Calculated properties

According to LDA, Pb3CdSn2Te6 (Amm2) has an average DOS within approximately ±0.4 eV of the Fermi level of 0.171 states/eV per atom.
According to r²SCAN, V5Al (P4/mmm) (remark: without LO-TO splitting) has a highest Γ-point phonon frequency of 344 1/cm.
According to PBEsol, Ba2CuO3 (Immm) (-0.5% uniaxial strain along [001]) (remark: without LO-TO splitting) has a highest Γ-point phonon frequency of 480 1/cm.
At the PBEsol level, anti-ThCr2Si2-type La2BiO2 shows a lattice constant a of 4.032 Å, a c lattice constant of 14.07 Å, a density ρ of 7.532 g/cm³ and a mean nearest-neighbour (NN) spacing of 2.614 Å. In experiments on it, a = 4.084 Å (powder).
At the r²SCAN level, Cd3Te2Se (Cm) shows a cell volume per atom of 33.0 Å3/atom.
According to DD-r²SCANH, MgZn2S2Te (Imm2) (-2.4% [100] uniaxial strain, lateral dimensions fixed) has a theoretical lowest direct band-gap energy E_dir of 2.647 eV.
At the r²SCAN level, Be3Zn3S5Se (P3m1) (-1% biaxial strain in the (0001) plane) shows a static dielectric constant of 8.0.
According to r²SCAN, CoGe2 (Pnnm) (remark: without LO-TO splitting) has a highest Γ-point phonon frequency of 302 1/cm.
According to LAK, KMg3ZnPAs2 (Pmm2) has an electron band mass of 0.28 mₑ.
At the rMS-RPBEl level, MgTaN2 (P4/mmm) shows a cell volume per atom of 10.3 Å3/atom.
According to PET-OMat-S (machine-learned potential), ordered Mg0.5Cd0.5As2 (P2221) (2/2 SL) has a cell volume per atom of 25.7 Å3/atom.
According to SG4, Y2Si2CN6 (Immm) (remark: doubtful: it includes the strain energy of another functional's geometry) has a mixing energy relative to Y2C3N6 and Y2Si3N6 in the C2/m structure of 236.2 meV/atom.
According to PBEsol, VSn3 (I4/mmm) (remark: doubtful: differences from other cells or methods may come from unequal k-meshes, smearings or other settings) has a largest atomic spin magnetic moment of 2.692 μ_B.
According to HSE06, CaMgZn2Al (I-4m2) ((001) in-plane biaxial strain of -1.5%) has a cell volume per atom of 20.9 Å3/atom.
According to vdW-DF2, TlScF6 (R-3) (+1.2% uniaxial strain along [0001]) has a theoretical lowest direct band-gap energy E_dir of 3.125 eV.
According to rVV10, AuPS2 (Pm) ((100) in-plane biaxial strain of -1%) (remark: without LO-TO splitting) has a highest Γ-point phonon frequency of 558 1/cm.
At the PBEsol level, Ta2AlCo5 (C222) (+1.2% uniaxial strain along [100]) shows an average DOS within approximately ±0.2 eV of the Fermi level of 0.923 states/eV per atom, a spin polarisation near the Fermi level of -27.10 %, a largest atomic spin magnetic moment of 0.802 μ_B, a strain energy of 1.551 meV/atom and a tension-positive uniaxial stress of 3.318 GPa.
According to PBEsol, MgAgI3 (R-3) has a direction-averaged hole mass mh (harmonic mean) of 0.661 mₑ, a G_VRH of 6.47 GPa, an E_VRH of 16.82 GPa, a C11 of 44.83 GPa and a C12 of 19.84 GPa.
According to r²SCAN, TaVCu6Zn4 (I4/mmm) (+2.4% shear strain between [110] and [001]) has a mean nearest-neighbour (NN) spacing of 2.566 Å, a minimum first-shell distance around Ta of 2.656 Å and a distance from Ta to its farthest first-shell neighbor of 2.713 Å.
According to PET-OMat-S (machine-learned potential), Al2PBi (I-42d) has a ΔHf of -0.21 eV atom⁻¹.
According to PBEsol, BaBePH (P3m1) has a G_VRH of 47.94 GPa, an E_VRH of 115.1 GPa, a C11 of 132.2 GPa, a C12 of 25.66 GPa and a C13 of 37.51 GPa.
At the PBEsol level, PdInSb (Fmmm) (cell parameters taken from AgInSb) shows an average DOS within approximately ±0.2 eV of the Fermi level of 0.440 states/eV per atom, a free-carrier plasma energy averaged over all directions of 5.624 eV and a directionally averaged resistivity–mean free path product of 12.86 10⁻¹⁶ Ω m².
At the vdW-DF-cx level, geikielite (MgTiO3) shows a cell volume per atom of 10.4 Å3/atom. In the lab, it shows a volume of 10.25 Å³/atom (diffraction).
According to HSE06, ordered In0.5Ga0.5P0.5Sb0.5 (Pmm2) has a theoretical lowest direct band-gap energy E_dir of 0.628 eV.
At the PBEsol level, CuGeNS (P63mc) shows a ΔHf of 0.67 eV atom⁻¹.
According to PBEsol, CuGaS2 (P-4m2) (cell parameters taken from CuGaSe2) has a lowest ω_opt(Γ) (< 0 if imaginary) of 78.63 1/cm.
According to SevenNet-0 (machine-learned potential), Li6AgAuO2 (P-6m2) (remark: without LO-TO splitting) has a highest Γ-point phonon frequency of 739 1/cm.
According to PBEsol, CuCd2AlS4 (I-4) has a cell volume per atom of 21.1 Å3/atom.
At the BLYP level, Sc8Se7S5 (C2) (remark: doubtful: it includes the strain energy of another functional's geometry) shows a ΔHf of -1.95 eV atom⁻¹.
At the HSE06+D3 level, LaHF2 (R3m) shows a lowest ω_opt(Γ) (< 0 if imaginary) of 178.9 1/cm.
At the PBEsol+D3 level, ordered HgSe0.25Te0.75 (Pm) shows a ΔHf of -0.10 eV atom⁻¹.
At the DD-r²SCANH level, ordered AlSe0.75S0.25 (Cm) shows a theoretical bandgap energy of 2.43 eV.